Simulation summary

Within PBE, monoclinic Cu<sub>2</sub>GeS<sub>3</sub> is found to have an isotropic shear modulus of 33.6 GPa, an isotropic modulus of elasticity E of 87.3 GPa, a Poisson's ratio of a randomly oriented polycrystal of 0.298, an elastic stiffness coefficient c<sub>11</sub> of 130 GPa, an elastic stiffness coefficient c<sub>12</sub> of 48.5 GPa and an elastic stiffness coefficient c<sub>13</sub> of 40.7 GPa. Within HSE06+D3, auricupride (AuCu<sub>3</sub>) is found to have an isotropic shear modulus of 57.0 GPa, an isotropic modulus of elasticity E of 154 GPa, a Poisson's ratio of a randomly oriented polycrystal of 0.348, an elastic stiffness coefficient c<sub>11</sub> of 205 GPa, an elastic stiffness coefficient c<sub>12</sub> of 149 GPa and an elastic stiffness coefficient c<sub>13</sub> of 149 GPa. Measurements on it find a C11 of 190.7 GPa (single crystal) and a C12 of 138.3 GPa (single crystal). Measurements on AuCu3 (fcc, Fm-3m) find a Young's modulus of 114.74 GPa (polycrystal). V<sub>6</sub>O<sub>13</sub> (No. 12) was studied in B3LYP, where its isotropic shear modulus equals 68.3 GPa, its isotropic modulus of elasticity E equals 179 GPa, its Poisson's ratio of a randomly oriented polycrystal equals 0.308, its elastic stiffness coefficient c<sub>11</sub> equals 283 GPa, its elastic stiffness coefficient c<sub>12</sub> equals 135 GPa and its elastic stiffness coefficient c<sub>13</sub> equals 87.7 GPa. Within revPBE, HoPO<sub>4</sub> (No. 141) is found to have an isotropic shear modulus of 59.5 GPa, an isotropic modulus of elasticity E of 154 GPa, a Poisson's ratio of a randomly oriented polycrystal of 0.294, an elastic stiffness coefficient c<sub>11</sub> of 220 GPa, an elastic stiffness coefficient c<sub>12</sub> of 24.4 GPa and an elastic stiffness coefficient c<sub>13</sub> of 88.0 GPa. In the lab, HoPO4 (I41/amd) shows a Young's modulus of 170 GPa (polycrystal, 98% dense) and a Poisson's ratio of 0.299 (polycrystal, 98% dense). Within LAK, ZrB12 (Fm-3m) is found to have an isotropic shear modulus of 226 GPa, an isotropic modulus of elasticity E of 517 GPa, a Poisson's ratio of a randomly oriented polycrystal of 0.141, an elastic stiffness coefficient c<sub>11</sub> of 465 GPa, an elastic stiffness coefficient c<sub>12</sub> of 127 GPa and an elastic stiffness coefficient c<sub>13</sub> of 127 GPa. In the lab, it shows a C11 of 443 GPa (low-temperature measurement) and a C12 of 129 GPa (low-temperature measurement). alpha-B<sub>6</sub>O was studied in revPBE, where its isotropic shear modulus equals 204 GPa, its isotropic modulus of elasticity E equals 468 GPa, its Poisson's ratio of a randomly oriented polycrystal equals 0.146, its elastic stiffness coefficient c<sub>11</sub> equals 570 GPa, its elastic stiffness coefficient c<sub>12</sub> equals 118 GPa and its elastic stiffness coefficient c<sub>13</sub> equals 46.6 GPa. When it is measured, the shear modulus is 204 GPa and the Young's modulus is 459 GPa (ceramic, 298 K, with <1% B2O3, extrapolated to zero porosity). Within revTPSS, Ca3Cr2Si3O12 (Ia-3d) is found to have an isotropic shear modulus of 88.1 GPa, an isotropic modulus of elasticity E of 222 GPa, a Poisson's ratio of a randomly oriented polycrystal of 0.258, an elastic stiffness coefficient c<sub>11</sub> of 291 GPa, an elastic stiffness coefficient c<sub>12</sub> of 83.4 GPa and an elastic stiffness coefficient c<sub>13</sub> of 83.4 GPa. When it is measured, the shear modulus is 92 GPa (uvarovite garnet), the C11 is 304 GPa (uvarovite, garnet, single crystal, 298 K) and the C12 is 91 GPa (uvarovite, garnet, single crystal, 298 K). Within LDA, YAG (Al<sub>5</sub>Y<sub>3</sub>O<sub>12</sub>) is found to have an isotropic shear modulus of 112 GPa, an isotropic modulus of elasticity E of 282 GPa, a Poisson's ratio of a randomly oriented polycrystal of 0.258, an elastic stiffness coefficient c<sub>11</sub> of 344 GPa, an elastic stiffness coefficient c<sub>12</sub> of 120 GPa and an elastic stiffness coefficient c<sub>13</sub> of 120 GPa. Measurements on it find a shear modulus of 115.7 GPa (ceramic), a Young's modulus of 280 GPa (garnet, cubic), a Poisson's ratio of 0.25 (garnet, single crystal, laser rod material), a C11 of 333 GPa (cubic) and a C12 of 106.4 GPa (cubic, single crystal, 298 K). xenotime TbPO<sub>4</sub> was studied in PBEsol, where its isotropic shear modulus equals 62.5 GPa, its isotropic modulus of elasticity E equals 165 GPa, its Poisson's ratio of a randomly oriented polycrystal equals 0.317, its elastic stiffness coefficient c<sub>11</sub> equals 279 GPa, its elastic stiffness coefficient c<sub>12</sub> equals 31.9 GPa and its elastic stiffness coefficient c<sub>13</sub> equals 99.7 GPa. Bi2Ge3O9 (P63/m) was studied in r2SCAN, where its isotropic shear modulus equals 34.5 GPa, its isotropic modulus of elasticity E equals 83.6 GPa, its Poisson's ratio of a randomly oriented polycrystal equals 0.211, its elastic stiffness coefficient c<sub>11</sub> equals 108 GPa, its elastic stiffness coefficient c<sub>12</sub> equals 14.5 GPa and its elastic stiffness coefficient c<sub>13</sub> equals 29.1 GPa. rock-salt YSb was studied in rVV10, where its isotropic shear modulus equals 35.9 GPa, its isotropic modulus of elasticity E equals 89.7 GPa, its Poisson's ratio of a randomly oriented polycrystal equals 0.249, its elastic stiffness coefficient c<sub>11</sub> equals 143 GPa, its elastic stiffness coefficient c<sub>12</sub> equals 17.8 GPa and its elastic stiffness coefficient c<sub>13</sub> equals 17.8 GPa. CuH (P63mc) was studied in r²SCAN+D3, where its isotropic shear modulus equals 38.2 GPa, its isotropic modulus of elasticity E equals 104 GPa, its Poisson's ratio of a randomly oriented polycrystal equals 0.363, its elastic stiffness coefficient c<sub>11</sub> equals 177 GPa, its elastic stiffness coefficient c<sub>12</sub> equals 102 GPa and its elastic stiffness coefficient c<sub>13</sub> equals 101 GPa. Within r2SCAN, CaTi2O4-type Cr<sub>2</sub>MgO<sub>4</sub> is found to have an isotropic shear modulus of 106 GPa, an isotropic modulus of elasticity E of 272 GPa, a Poisson's ratio of a randomly oriented polycrystal of 0.279, an elastic stiffness coefficient c<sub>11</sub> of 395 GPa, an elastic stiffness coefficient c<sub>12</sub> of 124 GPa and an elastic stiffness coefficient c<sub>13</sub> of 78.1 GPa. cubic diamond (C) was studied in PBE, where its isotropic shear modulus equals 518 GPa, its isotropic modulus of elasticity E equals 1111 GPa, its Poisson's ratio of a randomly oriented polycrystal equals 0.0729, its elastic stiffness coefficient c<sub>11</sub> equals 1051 GPa, its elastic stiffness coefficient c<sub>12</sub> equals 125 GPa and its elastic stiffness coefficient c<sub>13</sub> equals 125 GPa. Experimentally, it has a shear modulus of 536 GPa (diamond, treated as isotropic solid), a Young's modulus of 1143 GPa (diamond), a Poisson's ratio of 0.07 (diamond, indenter), a C11 of 1079 GPa (single crystal, 300 K) and a C12 of 125 GPa (diamond, single crystal, 298 K, adiabatic). baddeleyite (ZrO<sub>2</sub>) was studied in B3LYP, where its isotropic shear modulus equals 93.3 GPa, its isotropic modulus of elasticity E equals 243 GPa, its Poisson's ratio of a randomly oriented polycrystal equals 0.302, its elastic stiffness coefficient c<sub>11</sub> equals 346 GPa, its elastic stiffness coefficient c<sub>12</sub> equals 158 GPa and its elastic stiffness coefficient c<sub>13</sub> equals 115 GPa. When it is measured, the shear modulus is 97 GPa (monoclinic, polycrystal, extrapolated to zero porosity), the Young's modulus is 240 GPa (monoclinic, ceramic) and the Poisson's ratio is 0.3 (monoclinic, ceramic). α-Mn<sub>3</sub>O<sub>4</sub> was studied in SCAN, where its isotropic shear modulus equals 49.1 GPa, its isotropic modulus of elasticity E equals 133 GPa, its Poisson's ratio of a randomly oriented polycrystal equals 0.350, its elastic stiffness coefficient c<sub>11</sub> equals 277 GPa, its elastic stiffness coefficient c<sub>12</sub> equals 94.1 GPa and its elastic stiffness coefficient c<sub>13</sub> equals 110 GPa. Within r²SCAN+D4, HgTe (No. 216) is found to have an isotropic shear modulus of 13.7 GPa, an isotropic modulus of elasticity E of 36.9 GPa, a Poisson's ratio of a randomly oriented polycrystal of 0.353, an elastic stiffness coefficient c<sub>11</sub> of 51.9 GPa, an elastic stiffness coefficient c<sub>12</sub> of 36.9 GPa and an elastic stiffness coefficient c<sub>13</sub> of 36.9 GPa. Measurements on it find a shear modulus of 14.7 GPa, a Young's modulus of 39.4 GPa (290 K, Hill average from single-crystal stiffnesses), a Poisson's ratio of 0.35 (290 K, Hill average from single-crystal stiffnesses), a C11 of 59.7 GPa and a C12 of 36.6 GPa (zinc blende, 300 K). alpha-Mg<sub>2</sub>SiO<sub>4</sub> was studied in vdW-DF-cx, where its isotropic shear modulus equals 77.6 GPa, its isotropic modulus of elasticity E equals 192 GPa, its Poisson's ratio of a randomly oriented polycrystal equals 0.236, its elastic stiffness coefficient c<sub>11</sub> equals 188 GPa, its elastic stiffness coefficient c<sub>12</sub> equals 67.0 GPa and its elastic stiffness coefficient c<sub>13</sub> equals 63.1 GPa. Experiment gives it a shear modulus of 81 GPa (olivine, 298 K), a Young's modulus of 201 GPa (orthorhombic, polycrystal, 293 K) and a Poisson's ratio of 0.24 (olivine, single crystal, 298 K, Hill average from single-crystal elastic constants, ultrasonic pulse). cubic TiEuO<sub>3</sub> was studied in LAK, where its isotropic shear modulus equals 112 GPa, its isotropic modulus of elasticity E equals 281 GPa, its Poisson's ratio of a randomly oriented polycrystal equals 0.257, its elastic stiffness coefficient c<sub>11</sub> equals 350 GPa, its elastic stiffness coefficient c<sub>12</sub> equals 114 GPa and its elastic stiffness coefficient c<sub>13</sub> equals 114 GPa. Experimentally, TiEuO3 (Pm-3m) has a Young's modulus of 280 GPa (from the resonant ultrasound elastic moduli of Li et al.), a C11 of 307.2 GPa (cubic perovskite, single crystal, 288 K, resonant ultrasound spectroscopy) and a C12 of 107.1 GPa (at 288 K, by resonant ultrasound spectroscopy, on a single crystal). Within r²SCANh, Co<sub>3</sub>O<sub>4</sub> (No. 227) is found to have an isotropic shear modulus of 93.2 GPa, an isotropic modulus of elasticity E of 246 GPa, a Poisson's ratio of a randomly oriented polycrystal of 0.323, an elastic stiffness coefficient c<sub>11</sub> of 318 GPa, an elastic stiffness coefficient c<sub>12</sub> of 188 GPa and an elastic stiffness coefficient c<sub>13</sub> of 188 GPa. Measurements on it find a shear modulus of 83.7 GPa (polycrystal, 295 K, resonant ultrasound spectroscopy), a Young's modulus of 219 GPa (polycrystal, 295 K, resonant ultrasound spectroscopy) and a Poisson's ratio of 0.308 (polycrystal, 295 K, resonant ultrasound spectroscopy). Within revPBE, delta-VN is found to have an isotropic shear modulus of 146 GPa, an isotropic modulus of elasticity E of 372 GPa, a Poisson's ratio of a randomly oriented polycrystal of 0.272, an elastic stiffness coefficient c<sub>11</sub> of 525 GPa, an elastic stiffness coefficient c<sub>12</sub> of 145 GPa and an elastic stiffness coefficient c<sub>13</sub> of 145 GPa. Measurements on it find a shear modulus of 142 GPa (NaCl type) and a Young's modulus of 380 GPa (cubic, 298 K). Measurements on VN (Fm-3m) find a Poisson's ratio of 0.256 (film, VRH average of measured elastic constants) and a C11 of 533 GPa (film, line-focus acoustic microscopy). Measurements on VN (cubic, Fm-3m) find a C12 of 121 GPa (epitaxial single-crystal film on MgO(001), 1.2 um thick, SAW velocity directional variation). Within r2SCAN, Lu (P63/mmc) is found to have an isotropic shear modulus of 36.1 GPa, an isotropic modulus of elasticity E of 86.5 GPa, an elastic stiffness coefficient c<sub>11</sub> of 98.3 GPa, an elastic stiffness coefficient c<sub>12</sub> of 33.1 GPa, an elastic stiffness coefficient c<sub>13</sub> of 16.5 GPa and an elastic stiffness coefficient c<sub>44</sub> of 35.6 GPa. When Lu (P63/mmc) is measured, the shear modulus is 27.1 GPa (hcp, 300 K), the Young's modulus is 68.6 GPa (hcp, 300 K), the C11 is 88.96 GPa (hcp, single crystal, 147.4 K), the C12 is 32 GPa (hcp, single crystal, 300 K, adiabatic), the C13 is 28 GPa (hcp, single crystal, 300 K) and the C44 is 26.79 GPa (single crystal, ultrasonic). akimotoite (MgSiO<sub>3</sub>) (No. 148) was studied in revPBE, where its isotropic shear modulus equals 111 GPa, its isotropic modulus of elasticity E equals 277 GPa, its Poisson's ratio of a randomly oriented polycrystal equals 0.242, its elastic stiffness coefficient c<sub>11</sub> equals 401 GPa, its elastic stiffness coefficient c<sub>12</sub> equals 133 GPa and its elastic stiffness coefficient c<sub>13</sub> equals 61.1 GPa. In experiments on MgSiO3 (R-3), the shear modulus is 132 GPa (single crystal, Brillouin spectroscopy at room conditions), the Poisson's ratio is 0.24 (akimotoite), the C11 is 472 GPa (ilmenite, single crystal), the C12 is 168 GPa (ilmenite structure, 298 K) and the C13 is 78 GPa (single crystal, Brillouin spectroscopy at room conditions). In experiments on MgSiO3 (phase not stated), the Young's modulus is 90 GPa (ceramic). Within vdW-DF3-opt2, C15 Mo<sub>2</sub>Zr (No. 227) is found to have an isotropic shear modulus of 57.9 GPa, an isotropic modulus of elasticity E of 158 GPa, a Poisson's ratio of a randomly oriented polycrystal of 0.367, an elastic stiffness coefficient c<sub>11</sub> of 264 GPa, an elastic stiffness coefficient c<sub>12</sub> of 166 GPa and an elastic stiffness coefficient c<sub>13</sub> of 166 GPa. In experiments on it, the shear modulus is 66.1 GPa (longitudinal and transverse sound velocities).